Simulation summary

SrHoCuFeO5 in P4mm, (103) surface | r²SCAN+U (remark: may be polar) | surface energy 1.2 J/m²
cubic titanium hydride | r2SCAN | calculated band gap 0.0 eV; vs expt.: band gap 0 eV (metallic, no gap)
PbAl2O4 (lead aluminate) in Ama2 | AFQMC on cohesion (against r²SCAN) | correction by AFQMC to the cohesive energy 0.03 eV per atom
LiMn2O4 (lithium manganese oxide) in Imma | a Pourbaix diagram (r²SCAN+U, with tabulated energies of ions and oxides) | largest share of its atoms other than O and H that dissolve or leave as gas at pH 14 from 0.6 to 1.5 V 100 % | volume of the solids with oxygen that it turns into where it is least stable at pH 14 from 0.6 to 1.5 V, over its own 0.00 | largest driving force to decompose in water at pH 14 from 0.6 to 1.5 V 0.25 eV per atom
Ga6B in R-3m | r2SCAN | density 6.34 g/cm³ | energy above competing phases 192 meV/atom | cohesive energy 3.13 eV/atom | states at Fermi level 0.31 per eV per atom
Sr2MgHgSn2 in P3m1 | HSE06 with spin-orbit coupling | band gap by HSE06 with spin-orbit coupling 0.00 eV
Li3Mg2Mo3O8 in I213 | r²SCAN+U | gain of the lowest order found, collinear or not, over the try's own 11.4 meV per magnetic atom | gain of a non-collinear order with the crystal held 22.6 meV per magnetic atom | gain of a non-collinear order over the lowest collinear one 0.0 meV per magnetic atom | gain of a non-coplanar order over the lowest flat or collinear one 0.0 meV per magnetic atom | lead of the lowest order, collinear or not, over parallel spins 213 meV per magnetic atom | magnetisation with spins free to turn 0.00 T
Sr2WO4S in P2_1/c | r2SCAN | formation energy -2.7 eV per atom
ZrTiMn3Si in P63mc | r2SCAN (remark: the magnetic order is undecided) | largest atomic moment 2.67 μB | magnetisation 0.16 T | size of the spin polarisation at Fermi level 21 %
CuIn3Si2 in P1 | r2SCAN | volume 22 Å³ per atom
Mn2F5 in C2/m, transition: Néel | HSE06 fit to orders, Monte Carlo | Néel temperature by the fit to orders in HSE06 163 K; vs expt.: Mn2F5 (phase not stated): Néel temperature 54 K (magnetic measurements)
FeCo2Pd in P4/mmm | r2SCAN | volume 12 Å³ per atom
Mn2SiTe4 in Pnma | HSE06 | calculated band gap 0.6 eV
BeMnAlBO6 in P2_1/c | HSE06 | calculated least direct gap 3.18 eV | density 4.19 g/cm³ | energy above competing phases 72 meV/atom
Fe3O4 (ferroferric oxide) in Cmcm | r²SCAN+U | magnetisation with spins free to turn 0.00 T | net moment per magnetic atom with spins free to turn 0.00 μB
Ba3(AsO4)2 (barium arsenate) in R-3m | r2SCAN | magnetic moment 0.0 μB per atom